When orthorhombic Li2BeCl4 in Pnma is calculated with r2SCAN, the formation energy is -1.9 eV per atom. As measured, Li2BeCl4 (phase not stated) has a formation enthalpy of -1320 kJ/mol (298 K).
We ran r2SCAN on A15 Mo3Sn in Pm-3n and found that its energy of the cheapest swap of two unlike atoms is 2.58 eV.
When cubic LaY3O6 in Ia-3 is calculated with r2SCAN+rVV10, the formation energy is -3.8 eV per atom.
We ran r2SCAN on rhombohedral Zn3Ga2Se6 in R3 and found that its shear modulus is 26 GPa and its Young's modulus is 66 GPa.
When tetragonal KAu2Cd4 in P4_2/mnm is calculated with r2SCAN, the density is 8.91 g/cm³, the energy above competing phases is -29 meV/atom, the cohesive energy is 1.98 eV/atom and the states at Fermi level is 0.27 per eV per atom.
We ran a calculation of effective masses (r2SCAN on HSE06+D3's structure, without spin-orbit coupling) on trigonal hafnium(IV) selenide (HfSe2) in P-3m1 and found that its electron mass in the lightest direction is 0.36 mₑ, its electron mass in the heaviest direction is 1.35 mₑ, its density-of-states mass of the electrons is 1.54 mₑ, its electrons' distance to the next band at their edge is 3.04 eV, its electrons' least distance to the next band, among the states near their edge is 2.81 eV and its distance from the electrons' edge to the other spin's is 0.00 eV.
We ran the study of a defect (r2SCAN, along one configuration coordinate) on Y-site Mg (Mg_Y) in tetragonal Ba3Y2O6 in I4/mmm and found that its width of the defect's emission band at half its height, at 300 K is 0.66 eV and its defect's Huang-Rhys factor is 25.9.
When orthorhombic iron monoboride (FeB) in Cmcm is calculated with r2SCAN, the largest atomic moment is 2.00 μB, the magnetisation is 1.39 T, the size of the spin polarisation at Fermi level is 48 % and the lead of parallel spins over the best other order is 40 meV per magnetic atom. Experimentally, FeB (FeB type, Pnma) has a saturation moment per atom of 0.56 μB (bulk magnetic measurements). Experimentally, FeB (Pnma) has an ordered moment of 1.1 μB (for Fe, 4 K, magnetisation).
We ran HSE06 on orthorhombic Mg2TaN3 in Cmc2_1 and found that its volume is 13 Å³ per atom.
When thortveitite-type cadmium pyrovanadate is calculated with r2SCAN, the density is 4.71 g/cm³, the energy above competing phases is -41 meV/atom and the cohesive energy is 5.02 eV/atom.
When rhombohedral SrThN2 in R-3m is calculated with HSE06 with spin-orbit coupling where it matters, at 300 K, the density-of-states mass of the electrons in HSE06 is 1.05 mₑ.
When Zr2Mn3Ni4 in C2/m is calculated with r2SCAN, the formation energy is -0.3 eV per atom.
We ran r2SCAN on a (101) slab of tetragonal ErPt2Si2 in P4/nmm and found that its work function is 3.5 eV.
When S vacancy in BaAgSF in P4/nmm is calculated with the study of a defect in DD-RSH-CAM (with r2SCAN's lattice and size correction), the defect's donor level by DD-RSH-CAM, below the conduction-band bottom is 1.85 eV and the defect's deepest level by DD-RSH-CAM, from the nearer band edge is 1.48 eV.
We ran r2SCAN+rVV10 on monoclinic BaCuSiTe3 in Pc and found that its volume is 31 Å³ per atom.
When tetragonal HgBeTe2 in I-42d is calculated with HSEsol, the magnetic moment is 0.0 μB per atom.
When V2RuPt in I4/mmm is calculated with r2SCAN, the bulk modulus is 234 GPa.
When a (100) slab of antiperovskite Mn3ZnN in Pm-3m is calculated with r2SCAN, the adsorption energy of O by r2SCAN is -0.99 eV, the adsorption energy of C by r2SCAN is 2.23 eV and the adsorption energy of C less that of O by r2SCAN is 3.22 eV.
We ran r2SCAN on monoclinic PaMnGe in C2/m and found that its volume is 18 Å³ per atom.
We ran r2SCAN on orthorhombic Li5Sr2Pd5 in Pmmm and found that its volume is 18 Å³ per atom.
When orthorhombic tritantalum pentanitride is calculated with r2SCANh, the calculated band gap is 2.2 eV.
We ran r2SCAN on cubic OsCu63 in Fm-3m and found that its density is 9.46 g/cm³, its energy above competing phases is 24 meV/atom, its cohesive energy is 3.94 eV/atom and its states at Fermi level is 0.30 per eV per atom.
We ran r2SCAN+rVV10 on cubic Pb2MgTeO6 in Fm-3m and found that its density is 8.75 g/cm³, its energy above competing phases is -14 meV/atom and its cohesive energy is 4.44 eV/atom.
When rhombohedral Pd3Te8 in R-3 is calculated with r2SCAN+rVV10, the shear modulus is 31 GPa and the Young's modulus is 81 GPa.
When monoclinic Ca8Mn15CoSb16 in Cm is calculated with HSE06, the calculated band gap is 0.5 eV.
When the (001) surface of stannite Cu2CdSnS4 in I-42m is calculated with the study of adsorption in HSE06 (starting from r2SCAN's structures), the adsorption energy of H by HSE06 is 1.00 eV, the adsorption energy of S by HSE06 is 1.34 eV and the adsorption energy of H less that of S by HSE06 is -0.34 eV.
When a (10-10) slab of hexagonal Lu2Mn12P7 in P-6 is calculated with r2SCAN, the surface energy is 1.6 J/m².
We ran r2SCAN on triclinic Al7Ti8SbN16 in P-1 and found that its density is 5.17 g/cm³, its energy above competing phases is 369 meV/atom, its cohesive energy is 5.77 eV/atom and its states at Fermi level is 0.38 per eV per atom.
When orthorhombic Cd(IO3)F in P2_12_12_1 is calculated with HSE06 (remark: without LO-TO splitting), the highest zone-center phonon is 837 cm⁻¹.
We ran r2SCAN+rVV10 on hexagonal Sc2MgO in P6_3/mmc and found that its magnetic moment is 0.0 μB per atom.
When orthorhombic Ba4Fe4O11 in Cmmm is calculated with r2SCAN, the shear modulus is 55 GPa and the Young's modulus is 142 GPa.
We ran HSE06 on orthorhombic CsPbPS4 in Pnma and found that its calculated least direct gap is 3.41 eV and its calculated band gap with spin-orbit coupling is 3.04 eV.